## NbW<sub>4</sub>S<sub>10</sub> (Cm)
HSE12s results
calculated band gap: 0.0 eV

## Bi<sub>3</sub>PS<sub>3</sub> (P2<sub>1</sub>/m)
GGA-PBEsol results
calculated band gap: 0.3 eV

## monoclinic cobalt metagermanate, (001)-oriented surface, 4.9 Å film
PBEsol+DMFT results
calculated band gap: 3.2 eV

## Bi3GaS3TeSe2 (Pm)
HSE06 results
calculated band gap: 1.2 eV

## manganese mononitride (MnN) (I4/m), (110)-oriented surface, 10.5 Å film
LDA results
calculated band gap: 0.0 eV

## Pb<sub>4</sub>Sn<sub>4</sub>Se<sub>2</sub>TeS<sub>5</sub> (Pm)
LDA results
calculated band gap: 0.0 eV

## Sn<sub>3</sub>Te (P4/mmm)
HSE06 results
calculated band gap: 0.0 eV

## tungstia (WO<sub>3</sub>) (R-3c)
DD-PBE0 results
calculated band gap: 1.8 eV
observed: WO3 (P21/c): band gap 2.7 eV

## Sc5PtNi4 (P4/mmm), (110) surface, 8.9 Å film
HISS results
calculated band gap: 0.0 eV

## Ca<sub>2</sub>HfIr<sub>3</sub> (P6<sub>3</sub>/mmc)
HSE06 results
calculated band gap: 0.0 eV

## SrCa<sub>5</sub>S<sub>6</sub> (C2/m), (010)-oriented surface, 6.0 Å film
HISS results
calculated band gap: 2.6 eV

## Ni3Pt (P63/mmc)
r²SCAN results
calculated band gap: 0.0 eV

## Ir<sub>5</sub>Rh<sub>4</sub> (Immm)
LDA results
calculated band gap: 0.0 eV

## V<sub>2</sub>MoMn (Fm-3m)
HSE06 results
calculated band gap: 0.0 eV

## SrRh<sub>2</sub>Sn<sub>2</sub> (I4/mmm), (100)-oriented surface, 6.6 Å film
HSE06 results
calculated band gap: 0.0 eV

## SiSbTe3 (R-3)
optPBE-vdW results
calculated band gap: 0.5 eV
observed: band gap 0.6 eV (powder, optical absorption edge)